Relaxed structures from a DFT study of Si on F's site in MgF2 (P42/mnm)

They can include metastable forms and reference structures, such as a clean host or a free molecule. Learned potentials proposed many of the starting structures, and made any amorphous part.

A periodic cell (F51Mg26Si, charge -1, atomic moments summing to 0.9 μB), relaxed in r2SCAN with forces of up to 0.45 eV/Å left:
78
Lattice="9.2388 0 -3.0447 0 4.6194 -9.1341 4.6194 9.2388 0" pbc="T T T"
Mg 6.964 6.946 -10.676
F 8.051 5.228 -10.551
F 8.351 10.179 -10.586
Mg 11.48 11.459 -10.605
F 10.166 12.944 -10.644
F 10.439 8.626 -10.44
Mg 4.641 4.638 -9.135
Mg 9.244 4.589 -9.146
F 10.647 6.028 -9.106
F 5.996 6.065 -9.112
F 3.332 7.815 -9.096
F 7.915 7.814 -9.141
Mg 4.623 9.264 -9.108
Mg 9.264 9.272 -9.075
F 6.022 10.655 -9.14
F 12.514 12.346 -9.099
F 7.862 12.459 -9.122
F 10.569 10.745 -9.021
F 5.584 3.769 -7.614
F 3.701 5.523 -7.618
F 8.302 5.488 -7.636
Mg 6.949 6.934 -7.624
Mg 2.374 6.997 -7.567
F 5.601 8.381 -7.593
F 10.231 8.376 -7.598
F 3.694 10.103 -7.567
F 8.312 10.12 -7.574
F 12.943 10.104 -7.597
Mg 6.948 11.534 -7.617
Mg 11.576 11.564 -7.558
F 5.504 12.87 -7.607
F 10.564 6.131 -6.192
F 3.229 3.221 -6.136
F 7.935 3.193 -6.072
Mg 4.617 4.637 -6.112
Mg 9.284 4.644 -6.137
F 6.017 6.057 -6.094
F 7.895 7.822 -6.11
Mg 4.663 9.242 -6.064
Mg 9.303 9.23 -6.077
F 6.035 10.643 -6.091
F 10.628 10.684 -6.081
F 3.358 7.775 -6.042
F 10.53 4.038 -4.805
F 5.514 3.667 -4.71
F 12.654 9.804 -4.678
Mg 2.361 2.307 -4.601
F 0.964 3.719 -4.601
F 3.737 5.483 -4.553
F 8.353 5.537 -4.62
Mg 11.511 6.803 -4.608
Mg 2.368 6.921 -4.575
Mg 6.969 6.941 -4.585
F 10.183 8.302 -4.562
F 5.602 8.357 -4.559
F 8.346 10.103 -4.583
Mg 7.014 2.334 -4.516
F 1.435 1.413 -3.104
Si 9.69 2.061 -3.119
F 3.392 3.15 -3.147
Mg 4.795 4.548 -3.065
F 6.037 6.074 -3.059
F 3.301 7.718 -3.06
Mg 9.284 9.228 -3.052
F 6.017 1.421 -3.045
F 7.243 3.72 -3
Mg 9.145 4.616 -3.03
F 10.534 6.026 -3.034
F 12.421 7.588 -3.035
F 7.887 7.823 -3.045
Mg 13.704 8.946 -3.045
Mg 4.642 9.214 -3.035
Mg 2.463 2.41 -1.598
F 3.738 5.47 -1.563
F 3.736 0.893 -1.54
Mg 6.962 6.937 -1.524
F 5.528 8.266 -1.526
F 5.459 3.648 -1.401

A periodic cell (F51Mg26Si, charge -1, atomic moments summing to 0.8 μB), relaxed in r2SCAN with forces of up to 0.40 eV/Å left:
78
Lattice="9.2388 0 -3.0447 0 4.6194 -9.1341 4.6194 9.2388 0" pbc="T T T"
F 8.352 10.098 -10.683
Mg 6.825 6.995 -10.575
F 10.153 8.319 -10.623
Mg 11.492 11.522 -10.608
F 10.112 12.952 -10.623
F 8.084 5.542 -10.382
Si 1.455 5.342 -9.168
Mg 9.261 4.607 -9.122
Mg 4.46 4.749 -9.122
F 10.668 6.03 -9.07
F 5.939 6.094 -9.065
F 7.779 7.894 -9.1
F 3.227 8.01 -9.132
Mg 9.222 9.228 -9.126
Mg 4.641 9.316 -9.106
F 6.087 10.592 -9.137
F 10.628 10.598 -9.111
F 7.977 12.3 -9.14
F 12.371 12.482 -9.104
F 5.492 3.745 -7.632
F 8.354 5.565 -7.596
Mg 6.916 6.925 -7.573
Mg 2.424 7.01 -7.568
Mg 11.55 6.955 -7.61
F 5.515 8.34 -7.589
F 10.115 8.316 -7.602
F 8.333 10.13 -7.608
F 3.729 10.202 -7.579
F 12.981 10.209 -7.621
Mg 6.947 11.533 -7.601
Mg 11.515 11.576 -7.626
F 3.938 5.745 -7.421
F 5.423 12.596 -7.256
F 3.264 3.245 -6.092
F 7.776 3.306 -6.116
Mg 4.674 4.63 -6.061
Mg 9.243 4.622 -6.102
F 10.66 5.982 -6.109
F 7.844 7.857 -6.068
F 12.381 7.865 -6.112
Mg 4.65 9.281 -6.07
Mg 9.228 9.255 -6.099
F 10.551 10.715 -6.138
F 6.136 5.961 -6.027
F 3.194 7.954 -6.033
F 6.178 10.497 -6.036
F 12.73 10.165 -4.867
Mg 2.345 2.332 -4.597
Mg 6.881 2.389 -4.647
F 10.163 3.699 -4.604
F 8.397 5.532 -4.558
F 3.769 5.607 -4.564
Mg 11.518 6.883 -4.6
F 5.526 8.278 -4.607
F 10.139 8.297 -4.608
F 0.897 3.685 -4.534
F 5.484 3.686 -4.523
Mg 6.974 6.93 -4.542
F 8.437 10.202 -4.543
Mg 8.328 0.303 -3.051
F 6.304 1.22 -3.092
F 1.477 1.393 -3.128
F 3.21 3.345 -3.116
F 6.175 5.867 -3.097
Mg 4.672 9.225 -3.069
Mg 9.306 9.202 -3.069
F 7.815 3.173 -3.041
Mg 9.265 4.551 -3.05
Mg 4.622 4.703 -3.045
F 10.634 5.963 -3.037
F 7.896 7.842 -3.046
F 12.263 7.803 -3.039
F 5.444 7.965 -1.89
F 4.064 1.181 -1.726
Mg 2.46 2.386 -1.583
F 5.479 3.737 -1.537
F 3.736 5.584 -1.522
Mg 6.962 6.891 -1.535
